Computed values

* 2H-molybdenum ditelluride (space group P6₃/mmc), two-dimensional (2D) nanosheet, N = 2 layers: GGA-PBEsol electron affinity χ 3.93 eV [experimental value: MoTe2 (P63/mmc): electron affinity 4.14 eV (film, 5.6 nm, UPS valence edge combined with the Tauc gap)]
* In₂SeS (space group P3m1): vdW-DF-C09 mh* (harmonic average over directions) 0.151 m₀
* MoGe2 (space group Pnma): PW91 density of states within about 0.4 eV of the Fermi energy 0.143 states/eV per atom
* K₂PtCl₄ (potassium tetrachloroplatinate) (space group P4/mmm), V_Cl⁰ defect, 28-site supercell: r²SCAN total magnetic moment per cell 1 μB, maximum local spin moment 0.475 μB
* cubic palladium diselenide, Cu_Pd defect, substitution level 1/8: PW91 density of states within about 0.4 eV of the Fermi energy 0.548 states/eV per atom
* rock-salt titanium carbide (space group Fm3̄m), (110) surface, film thickness 10.7 Å: GGA-PBEsol electron work function 4.11 eV [experimental value: work function 3.7 eV ((110) face)]
* TiZr₂HfO₈ (space group I4̄): GGA-PBEsol static dielectric constant κ 48.1
* PbSiGe₂ (space group R3m): MACE-MPA-0 (machine-learned potential) enthalpy of formation 0.21 eV per atom
* InAl2P2As (space group P3m1): DFT-LDA enthalpy of formation -0.41 eV per atom
* Au₅Mn₂ (space group C2/m), (100) surface, film thickness 13.5 Å: PET-OMat-S (machine-learned potential) specific surface energy 1.12 J/m²
* GaInSe₃ (space group R3m): PBE+D4 lowest zone-center optical phonon frequency (negative if imaginary) 31.44 1/cm
* CsCl-type CsAu (space group Pm-3m), (110) surface, 6.2 Å film: GGA-PBE mean nearest-neighbor separation 3.646 Å, film thickness measured between the outermost atomic centers 3.099 Å, separation of the closest pair of atoms 3.646 Å
* Ca₄Sb₂Se (space group P6̄m2): GGA-PBEsol (remark: doubtful) average high-frequency dielectric constant 7.612
* B1 indium nitride, V_In⁰ defect, 32-site supercell: PBE+D3(BJ) (remark: doubtful) density of states within about 0.4 eV of the Fermi energy 0.390 states/eV per atom
* Sn₃Si₅C₄Ge₄ (space group P3m1), V_Ge⁰ defect (site 4 of 4), 48-site supercell: r²SCAN mean outward relaxation of the nearest neighbours around the defect -0.332 Å, largest displacement of a host atom 0.362 Å
* Mn₂Ba₂OSe₂F₂ (space group I4/mmm), (100) surface, film thickness 6.4 Å: GGA-PBEsol calculated bandgap energy 0.00 eV